Computed values

Mg₃Zn₄Se₇ (R3, #146)
functional: PBEsol
static dielectric constant: 8.9

Ti₄Ta₄CrMo (P1̄, #2)
functional: r2SCAN
remark: without LO-TO splitting
highest zone-center phonon: 263 cm⁻¹

monoclinic AlNbO4 (C2/m), -1% biaxial strain in the (001) plane
functional: r2SCAN+D3(BJ)-ATM
mean electronic relative permittivity: 3.890
long-wavelength refractive index (mean over directions): 1.972

inverse spinel Cd₂SnO₄ (Imma, #74)
functional: r2SCAN+D3(BJ)-ATM
volume: 13.9 Å³ per atom
measured: Cd2SnO4 (Pbam): volume = 12.51 Å³/atom (diffraction)